First-principles data

| Crystal | Symmetry | observed | Theory | Remark | Heat of formation [eV atom⁻¹] |
|---|---|---|---|---|---|
| ordered Sn₀.₂₅Si₀.₇₅O₂ | P2/m, no. 10 | - | SevenNet-l3i5 (machine-learned potential) | - | -2.26 |
| LaSbFe2O6 | R3 | - | rSCAN | doubtful: it includes the strain energy of another functional's geometry | -2.03 |
| ScIn3O6 | R3 | - | PBE | - | -2.04 |
| AlBNSb | Pmm2, no. 25 | - | PBEsol | - | -0.07 |
| HfNbN2 | C2 | - | SevenNet-0 (machine-learned potential) | - | -1.42 |
| InAlO₃ | Pm3̄m, no. 221 | - | PBE | - | -1.84 |
| TiTaSiGe | Pmn2₁, no. 31 | - | LDA | doubtful: it includes the strain energy of another functional's geometry | -0.38 |
| TaTiWC₃ | Imm2, no. 44 | - | MACE-MPA-0 (machine-learned potential) | - | -0.55 |
| HgSO₄ | F4̄3m, no. 216 | HgSO4 (Pmn21): formation enthalpy -707.4 kJ/mol (powder, standard thermochemical table) | PBE | - | -0.86 |
| PrPdInO₄ | I4mm, no. 107 | - | PBE | - | -1.75 |
| ordered Si₀.₅Ge₀.₂₅Sn₀.₂₅ | Pmm2, no. 25 | - | rSCAN | doubtful: it includes the strain energy of another functional's geometry | 0.11 |
| Co₃Ni₂Si₁₀ | I4/mmm, no. 139 | - | PET-OMat-S (machine-learned potential) | - | -0.44 |
| V₂SbTe₂ | P6₃/mmc, no. 194 | - | LDA | doubtful: it includes the strain energy of another functional's geometry | -0.12 |
| Ba₂InNbO₆ | P4/mmm, no. 123 | - | PBEsol | - | -2.64 |
| Mn₃Sn₂O₉ | Cc, no. 9 | - | PBE+U | - | -1.68 |
| Sn₅C₃ | P4̄3m, no. 215 | - | PET-OMat-S (machine-learned potential) | - | 0.92 |
| CdAlS₂Cl | P2/m, no. 10 | - | WC | - | -0.82 |
| Cs₂CoSe₂ | Ibam, no. 72 | - | MACE-MPA-0 (machine-learned potential) | not the ground state | -0.74 |
| Sn₂HfSiO₈ | R3m, no. 160 | - | LAK | doubtful: it includes the strain energy of another functional's geometry | -2.37 |
| CuGeAl₂Se₅ | P3m1, no. 156 | - | rev-vdW-DF2 | - | -0.51 |
| RePt3SSe7 | P3m1 | - | rev-vdW-DF2 | - | -0.28 |
| LiAuGa₂ | Fm3̄m, no. 225 | - | LDA | - | -0.35 |
| In4AlAs5 | R3m | - | r²SCAN | - | -0.42 |
| G-phase Ti₆Co₇Al₁₆ | - | - | PBE | - | -0.51 |